Calculated properties

mullite-type BiMn₂O₅; r2SCAN+D3; bulk modulus 154 GPa; vs observed: bulk modulus 138 GPa (synchrotron powder XRD in diamond anvil cell)
SrCd2Sb2 (space group P-3m1); DFT-LDA; volume 28.5 Å³ per atom; vs observed: volume 30.04 Å³/atom (diffraction)
monoclinic tungsten dioxide; B3LYP; calculated band gap 0.24 eV
Rb₂In₂(Te₄O₁₀)(TeO₃)₂ (space group P-1); HSE06, corrected for spin-orbit coupling; calculated least direct gap 4.45 eV
YAg₂ (space group I4/mmm); RPBE; lattice constant a 3.799 Å; lattice constant c 9.378 Å; vs observed: a = 3.701, c = 9.201 Å (MoSi2 type)
Ba₄B₁₁O₂₀F (space group Cmc2₁), single point on the r2SCAN geometry; HSE06 hybrid DFT; calculated band gap 6.69 eV
monoclinic germanium phosphide; HSE06+D3; formation energy -0.02 eV per atom; vs observed: formation enthalpy -21 kJ/mol (298.15 K)
aluminum tungstate (Al₂W₃O₁₂) (space group Pbcn); BLYP; bulk modulus 71 GPa
tetragonal germanium dioxide; PBE+D3; bulk modulus 217 GPa; vs observed: bulk modulus 258 GPa (rutile, K' assumed 7)
Ba₄Ag₃Ge₂₀ (space group Pm-3n); revPBE; volume 25.3 Å³ per atom; vs observed: volume 23.59 Å³/atom (diffraction)
isoferroplatinum (FePt₃); revPBE+D3; spin moment of Fe 3.27 μB; spin moment of Pt 0.00 μB; vs observed: ordered moment 3.3 μB (Cu3Au type, for Fe, 0 K, saturation moment)
samarium scandate (SmScO₃) (space group Pnma); DFT (PBE); volume 12.9 Å³ per atom; vs observed: volume 12.70 Å³/atom (diffraction)
EuIrGe3 (space group I4mm); PBE0; elastic constant C33 175 GPa; elastic constant C44 40.6 GPa; elastic constant C66 44.5 GPa
Fe₂BP₃O₁₂ (space group P6₃/m); HSE06+D3; spin moment of Fe 4.04 μB
neodymium orthoferrite (NdFeO₃) (space group Pnma); LAK; lattice constant a 5.664 Å; lattice constant b 7.848 Å; lattice constant c 5.489 Å; vs observed: a = 5.584, b = 7.764, c = 5.453 Å (powder XRD, on the paper's own axes)
LiCu3TiS4 (space group P-43m); PBE0; lattice constant a 5.517 Å; vs observed: a = 5.506 Å (single crystal, 293 K, single-crystal X-ray diffraction)
Cd₄As₂I₃ (space group Pa-3); HSE06+D3; volume 29.7 Å³ per atom; vs observed: volume 30.46 Å³/atom (diffraction)
antimony trifluoride (SbF₃) (space group Ama2); r2SCAN+rVV10, corrected for spin-orbit coupling; calculated least direct gap 5.21 eV
cotunnite-type SrH2 (space group Pnma); B3LYP; volume 15.2 Å³ per atom; vs observed: volume 14.93 Å³/atom (293 K, diffraction)
yttrium orthoaluminate (YAlO₃) (space group Pnma); r2SCAN+D3; static dielectric constant 16.4; vs observed: static permittivity 16 (300 K, at 10 GHz)
rutile-type iridium oxide; optB86b-vdW; lattice constant a 4.499 Å; lattice constant c 3.176 Å; vs observed: a = 4.49, c = 3.14 Å (rutile)
rocksalt rubidium chloride; r2SCAN meta-GGA; electronic permittivity 2.24; vs observed: electronic permittivity 2.2 (NaCl type, infrared reflectivity oscillator fit)
OsSb2 (space group Pnnm), on the r2SCAN structure; GLLB-SC; calculated least direct gap 0.92 eV
spinel iron chromium sulfide (space group Fd-3m); HSE06 hybrid DFT; Debye temperature 414 K; vs observed: Debye temperature 250 K (cubic spinel, Moessbauer Debye temperature, Moessbauer spectroscopy)